First-principles data

[PBEsol] sinoite (Si2N2O), (001)-plane biaxial strain: +3%, cell clamped out of plane: mean distance to the nearest neighbour = 1.691 Å, shortest distance from Si to its first shell of neighbours = 1.657 Å, longest distance from Si to its first shell of neighbours = 1.765 Å
[PBE+D3(BJ)] SnZrGe2O8 in Pmm2: energy of formation = -1.93 eV/atom
[rVV10] BN in P63/mmc, +2% biaxial strain in the (0001) plane, other dimensions held: energy relative to the unstrained cell = 22.81 meV/atom, mean in-plane stress, positive in tension = 19.03 GPa
[PBEsol] MgCaSi in Pnma, biaxial ε∥ = -1.5%, (001) plane: theoretical band gap = 0.00 eV; vs expt.: unstrained MgCaSi (Pnma): band gap 0.26 eV (photoemission)